We ran HSE06 on Al₆InN₈Sc in P3m1 and found that its calculated largest energy gap near the Fermi level is 2.625 eV and its calculated energy gap between occupied and unoccupied states is 2.625 eV.
When a neutral As-on-In antisite (site 2 of 4) in In7P3As4 in Imm2 (28-atom cell) is calculated with HSE06, the calculated largest energy gap near the Fermi level is 0.406 eV and the calculated energy gap between occupied and unoccupied states is 0.406 eV.
When Si-site W in pyrite-type N₂Si (1-in-16 replacement) is calculated with DD-PBE0, the calculated largest energy gap near the Fermi level is 2.220 eV, the calculated energy gap between occupied and unoccupied states is 1.948 eV, the total spin magnetic moment of the cell is 2 Bohr magnetons and the highest spin magnetic moment among all atomic sites is 1.546 Bohr magnetons.
When a 2D sheet of Ge₂PtS₂Te₂ is calculated with HSE06, the calculated largest energy gap near the Fermi level is 1.451 eV and the calculated energy gap between occupied and unoccupied states is 1.451 eV.
We ran r2SCAN on Mg-site Ag in calcium titanate-type magnesium aluminate (1-in-10 replacement) and found that its calculated largest energy gap near the Fermi level is 4.174 eV and its calculated energy gap between occupied and unoccupied states is 1.019 eV.
When Zn-site Se in zinc aluminate spinel in Fd-3m (1-in-4 replacement) is calculated with CAM-B3LYP, the calculated largest energy gap near the Fermi level is 6.665 eV and the calculated energy gap between occupied and unoccupied states is 6.665 eV.
We ran HSE06 on In-site As in indium sulfide in R-3c (1-in-12 replacement) and found that its calculated largest energy gap near the Fermi level is 1.460 eV and its calculated energy gap between occupied and unoccupied states is 1.460 eV. When undoped In2S3 (I41/amd) is measured, the band gap is 2.12 eV (powder, optical characterisation).
We ran HSE06 on cubic barium stannate and found that its calculated largest energy gap near the Fermi level is 2.521 eV and its calculated energy gap between occupied and unoccupied states is 2.521 eV. When BaSnO3 (Pm-3m) is measured, the band gap is 3.0 eV.
When Si-site As in wurtzite-stannite Cu₂MgS₄Si (1-in-4 replacement) is calculated with r2SCAN0 (remark: doubtful), the calculated largest energy gap near the Fermi level is 1.551 eV. Experiment gives undoped Cu2MgS4Si (Pmn21) a band gap of 3.2 eV (powder, UV/Vis/NIR diffuse reflectance).
When O-site S in uranyl fluoride in R-3m (1-in-14 replacement) is calculated with LDA+U, the calculated largest energy gap near the Fermi level is 2.781 eV and the calculated energy gap between occupied and unoccupied states is 2.781 eV.
When F₆Ge₂Pb in C2/m is calculated with HSE06, the calculated largest energy gap near the Fermi level is 4.314 eV and the calculated energy gap between occupied and unoccupied states is 4.314 eV.
When a neutral H monovacancy in Ba₄BrHN₂ in R-3m (supercell of 32 atoms) is calculated with DD-PBE0, the calculated largest energy gap near the Fermi level is 1.296 eV, the calculated energy gap between occupied and unoccupied states is 1.296 eV, the total spin magnetic moment of the cell is 1 Bohr magnetons and the highest spin magnetic moment among all atomic sites is 0.037 Bohr magnetons.
When a neutral Cl-on-I antisite (site 3 of 3) in Y2H2ClI3 in P3m1 (32-atom cell) is calculated with HSEsol, the calculated largest energy gap near the Fermi level is 3.927 eV and the calculated energy gap between occupied and unoccupied states is 3.927 eV.
When Pd-site Ni in half-Heusler GePdZr in F-43m (1-in-16 replacement) is calculated with evGW0@r2SCAN, the calculated largest energy gap near the Fermi level is 1.035 eV and the calculated energy gap between occupied and unoccupied states is 1.035 eV.
When orthorhombic germanium monosulfide is calculated with MS1, the calculated largest energy gap near the Fermi level is 1.317 eV and the calculated energy gap between occupied and unoccupied states is 1.317 eV. Measurements on GeS (Pnma) find a band gap of 1.6 eV.
We ran r2SCAN on a neutral Pd antisite on the Se site in a sheet of palladium selenite (supercell of 40 atoms) and found that its calculated largest energy gap near the Fermi level is 0.665 eV and its calculated energy gap between occupied and unoccupied states is 0.665 eV.
We ran HISS on a neutral S monovacancy (next to 2 As) in a sheet of AsS₂ (supercell of 30 atoms) and found that its calculated largest energy gap near the Fermi level is 2.855 eV and its calculated energy gap between occupied and unoccupied states is 2.855 eV.
We ran HISS on In8PAs6Sb in Fmm2 and found that its calculated largest energy gap near the Fermi level is 0.699 eV and its calculated energy gap between occupied and unoccupied states is 0.699 eV.
We ran r2SCAN0 on Si-site Ru in ilmenite-type zinc metasilicate (1-in-8 replacement) (remark: doubtful) and found that its calculated largest energy gap near the Fermi level is 3.575 eV.
We ran DD-RSH-CAM on gamma-magnesium orthosilicate and found that its calculated largest energy gap near the Fermi level is 9.363 eV and its calculated energy gap between occupied and unoccupied states is 9.363 eV. As measured, Mg2SiO4 (forsterite, Pnma) has a band gap of 8.4 eV (single crystal).
When a sheet of Pd2Se3 is calculated with HSE06, the calculated largest energy gap near the Fermi level is 1.387 eV and the calculated energy gap between occupied and unoccupied states is 1.387 eV.
We ran SG4 on a neutral As antisite on the P site (site 1 of 2) in Al₄AsP₃ in Pmm2 (supercell of 32 atoms) and found that its calculated largest energy gap near the Fermi level is 1.115 eV and its calculated energy gap between occupied and unoccupied states is 1.115 eV.
When vanadium-site Au in t-lanthanum vanadate (1-in-6 replacement) is calculated with HSEsol, the calculated largest energy gap near the Fermi level is 1.536 eV, the calculated energy gap between occupied and unoccupied states is 1.536 eV, the total spin magnetic moment of the cell is 2 Bohr magnetons and the highest spin magnetic moment among all atomic sites is 0.399 Bohr magnetons. Experiment gives undoped LaVO4 (monoclinic monazite, P21/c) a band gap of 3.5 eV (powder).
We ran DD-r2SCANH on Zn4SSe3 in I-42m and found that its calculated largest energy gap near the Fermi level is 2.898 eV and its calculated energy gap between occupied and unoccupied states is 2.898 eV.